Simulation summary

formula; space group; case; method; remark; result; experiment
Al2NP; Cm, No. 8; -; DFT-PBE; doubtful: it includes the strain energy of another functional's geometry; E_f -0.7 eV/atom; -
SrPbAsI; Pmm2, No. 25; -; PBE+D3(BJ); -; cell volume per atom 45 Å^3/atom; -
intermetallic YPdZnAl; F-43m, No. 216; on the lattice of ScPdZnAl; DFT-r2SCAN; -; "average DOS within approximately ±0.2 eV of the Fermi level 0.342 states/eV per atom; average v_F 6.258 10⁵ m/s"; -
indium gallium aluminum nitride (InGa3Al2N6); Cm, No. 8; +2% uniaxial strain along [010], other dimensions held; rSCAN; -; calculated E_g 2.2 eV; -
K2SeBr6; Fm-3m, No. 225; +0.75% biaxial strain in the (001) plane; SevenNet-l3i5 (machine-learned potential); -; cell volume per atom 34 Å^3/atom; unstrained K2SeBr6 (Fm-3m): volume 30.91 Å³/atom (diffraction)
Ba2NbRuO6; Fm-3m; -; DFT-r2SCAN; -; E_f -2.7 eV/atom; -
platinum sulfide (PtS2); P-3m1, No. 164; -; GFN1-xTB (tight binding); without LO-TO splitting; highest phonon wavenumber at q = 0 (without LO–TO splitting) 258 cm⁻¹; PtS2 (P-3m1): highest zone-centre phonon 343 cm⁻¹ (film, Raman)
SiGe; P2_1/m, No. 11; +2.4% biaxial strain in the (001) plane, other dimensions held; DFT-PBE; -; minimum optical phonon frequency ω_min at the Γ point (imaginary modes negative) 82.72 cm⁻¹; -
magnesium tin oxide (Mg2SnO4); Pbam, No. 55; -; DFT-r2SCAN; doubtful: it includes the strain energy of another functional's geometry; E_f -2.5 eV/atom; -
A15 Nb3Ge; Pm-3n; -; RPBE; -; calculated E_g 0.0 eV; band gap 0 eV (a metal, no gap)
Zn6S4SeTe; P3m1, No. 156; -; AM05; -; E_f -0.6 eV/atom; -
Cu2GeSiO6; R3, No. 146; -; MACE-MPA-0 (machine-learned potential); without LO-TO splitting; highest phonon wavenumber at q = 0 (without LO–TO splitting) 661 cm⁻¹; -
silver bismuth fluoride (AgBiF4); Cmmm, No. 65; -; HSE06@PBE; -; calculated E_g (direct) 3.438 eV; -
barium tin titanium oxide (Ba2SnTiO6); P4/mmm, No. 123; +1.6% biaxial strain in the (001) plane; PET-OMAD-S (machine-learned potential); -; cell volume per atom 14 Å^3/atom; -
Ni3PSn2Cl; R3m, No. 160; -2% uniaxial strain along [11-20]; PET-OMat-S (machine-learned potential); -; cell volume per atom 17 Å^3/atom; -
gallium aluminum nitride (Ga2AlN3); I-4m2, No. 119; -; PET-MAD-S 1.6 (machine-learned potential); -; bulk elastic modulus 196 GPa; -
rutile PtO2; P42/mnm; -; PET-OMat-S (machine-learned potential); -; cell volume per atom 11 Å^3/atom; -
scheelite SrWO4; I41/a; at 10 GPa; DFT-PBEsol; doubtful; CBM effective mass 3.75 m0; -
lead iron niobium oxide (Pb2FeNbO6); Fm-3m, No. 225; at 5 GPa; DFT-r2SCAN; -; largest atomic spin magnetic moment 4.128 Bohr magnetons; PbFe0.5Nb0.5O3 (alloy, rhombohedral perovskite, R3) at ambient pressure: ordered moment 2.55 μB (polycrystal, for Fe, 4.2 K, neutron diffraction)
SnGeS2; Pmn21; -; rVV10; -; largest S–ligand distance in the first coordination shell 2.693 Å; -
half-Heusler HfNiSn; F-43m; -; DFT-r2SCAN; -; cell volume per atom 19 Å^3/atom; volume 18.77 Å³/atom (diffraction)
L12 YAl3; -; -; DFT-PBEsol; -; "elastic stiffness coefficient c44 67.47 GPa; Poisson's ratio from the Hill-averaged bulk and shear moduli 0.182; speed of sound (longitudinal, polycrystalline) 6.705 km s⁻¹; S-wave velocity of the polycrystalline material 4.181 km s⁻¹; Debye characteristic temperature from elastic data 515.9 K"; -
intermetallic Ru11Mo; Pmm2, No. 25; -; rVV10; -; cell volume per atom 14 Å^3/atom; -
intermetallic RuCoPtAg; Pmmm, No. 47; at 1.5 GPa; DFT-PBEsol; -; calculated E_g 0.0 eV; -